Computed values

pyrite-type ZnSe2 by r²SCAN => E_form -0.4 eV atom⁻¹
K-In compound KIn4 (space group I4/mmm, no. 139) by r²SCAN+rVV10 => E_form -0.2 eV atom⁻¹
Y-Rh-Sn compound Y2Rh2Sn (space group C2/c, no. 15) by r²SCAN => E_form -0.9 eV atom⁻¹
magnesium boride Mg2B (space group P-3m1, no. 164) by r²SCAN => E_form -0.1 eV atom⁻¹
YGa2S4 (space group R-3m) by r²SCAN+rVV10 => E_form -1.2 eV atom⁻¹
Ba4Zn3Ga (space group Pmm2) by r²SCAN+rVV10 => E_form -0.3 eV atom⁻¹
copper vanadium oxide Cu5V2O10 (space group P21/c, no. 14) by r²SCANh => E_form -1.5 eV atom⁻¹
gadolinium telluride GdTe3 (space group Cmcm, no. 63) by r²SCAN+rVV10 => E_form -1.1 eV atom⁻¹ [experimental value: formation enthalpy -385.9 kJ/mol (298 K, EMF of concentration cells against a GdTe electrode)]
Zr-In-Bi compound Zr5InBi3 (space group P63/mcm, no. 193) by r²SCAN+rVV10 => E_form -0.5 eV atom⁻¹
neodymium bismuth oxide Nd3BiO6 (space group Ia-3, no. 206) by r²SCAN => E_form -3.0 eV atom⁻¹
copper molybdenum oxide Cu2MoO5 (space group C2/m, no. 12) by HSE => E_form -1.3 eV atom⁻¹
CaGeTe2 (space group R-3m, no. 166) by optB86b-vdW => E_form -0.8 eV atom⁻¹
Ti-W compound TiW2 (space group Fmmm, no. 69) by r²SCAN => E_form 0.0 eV atom⁻¹
rock-salt SrO by r²SCAN0 => E_form -3.0 eV atom⁻¹ [experimental value: formation enthalpy -588.1 kJ/mol]
barium tin antimonide BaSnSb2 (space group P21/m, no. 11) by r²SCAN+rVV10 => E_form -0.7 eV atom⁻¹
gadolinium indium oxide Gd3In5O12 (space group Ia-3d, no. 230) by r²SCAN => E_form -2.5 eV atom⁻¹
ordered CdSe0.8S0.2 (space group I-4, no. 82) by r²SCAN => E_form -0.8 eV atom⁻¹
GdTb(PO4)2 (space group I-4m2, no. 119) by HSE => E_form -3.2 eV atom⁻¹
barium cadmium gallium oxide BaCdGa4O8 (space group Imm2, no. 44) by HSEsol => E_form -2.1 eV atom⁻¹
YTaCo4B4 (space group P4/mmm) by r²SCAN => E_form -0.5 eV atom⁻¹
La-Pt-Ag compound LaPtAg (space group Cmcm, no. 63) by GGA-PBEsol => E_form -0.7 eV atom⁻¹
CuMgP2O7 (space group P21/c, no. 14) by r²SCAN+U => E_form -2.4 eV atom⁻¹
K3SiF7 (space group P4/mbm) by r²SCAN+rVV10 => E_form -3.4 eV atom⁻¹
Na2NbO2(AsO4) (space group C2/c) by r²SCANh => E_form -2.2 eV atom⁻¹